Simulation summary

* Bi2Se2Te (#160): DFT-HSE06 theoretical least direct gap 0.64 eV [experiment: Bi2Se2Te (alloy, R-3m): band gap = 0.25 eV (ARPES at 10-80 K)]
* Ca3MoO6 (#148): DFT-HSE06 theoretical least direct gap 4.03 eV